Computed values

SevenNet-0 (machine-learned potential) gives BaPAs (space group No. 11) a Voigt–Reuss–Hill shear modulus of 13.40 GPa, a Hill-averaged Young's modulus of 36.18 GPa, a VRH Poisson's ratio of 0.350, a longitudinal sound velocity vl (polycrystalline) of 3.500 km s⁻¹, a polycrystalline transverse sound velocity of 1.680 km s⁻¹ and an elastic Debye temperature θD of 184.4 K.

PET-OMAD-S (machine-learned potential) predicts that InB5Sb6 (space group No. 156) has a Voigt–Reuss–Hill shear modulus of 22.80 GPa, a Hill-averaged Young's modulus of 61.69 GPa, a single-crystal elastic constant C11 of 142.1 GPa, a single-crystal elastic constant C12 of 48.38 GPa, a single-crystal elastic constant C13 of 41.43 GPa and a single-crystal elastic constant C33 of 96.14 GPa.

r2SCAN gives LiH (space group R3m) (-1.5% biaxial strain in the (0001) plane) an εs of 12. When unstrained LiH (Fm-3m) is measured, the static permittivity is 12.9.

TPSSh predicts that Y2Se3 (space group No. 166) has a calculated minimum direct band gap of 3.033 eV.

r2SCAN predicts that CdAl4P4Te (space group R3m) has an electron band mass of 0.35 m0.

TASK predicts that SnSi5C6 (space group P-4m2) has a calculated E_gap of 1.7 eV.

PET-OMat-S (machine-learned potential) gives SrCu3 (space group No. 166) a cell volume per atom of 20 Å3/atom.

r²SCAN+rVV10 gives TiS (space group P-6m2) a cell volume per atom of 15 Å3/atom. Experiment gives TiS (R-3m) a volume of 14.86 Å³/atom (diffraction).

r2SCAN predicts that Sr2Pd3Ge (space group R-3m) has a bulk resistivity at room temperature of 24 μΩ cm.

SevenNet-0 (machine-learned potential) gives AgYScAl (space group No. 216) a Voigt–Reuss–Hill shear modulus of 15.17 GPa, a Hill-averaged Young's modulus of 42.21 GPa, a single-crystal elastic constant C11 of 75.78 GPa, a single-crystal elastic constant C12 of 59.39 GPa, a single-crystal elastic constant C44 of 22.88 GPa and a VRH Poisson's ratio of 0.392.

vdW-DF3-opt2 gives Ba2CdH6 (space group No. 225) an incompressibility of 38 GPa.

PET-MAD-S 1.6 (machine-learned potential) gives Cu3AsS4 (space group No. 215) (remark: without LO-TO splitting) an ω_max(Γ) of 321 cm-1.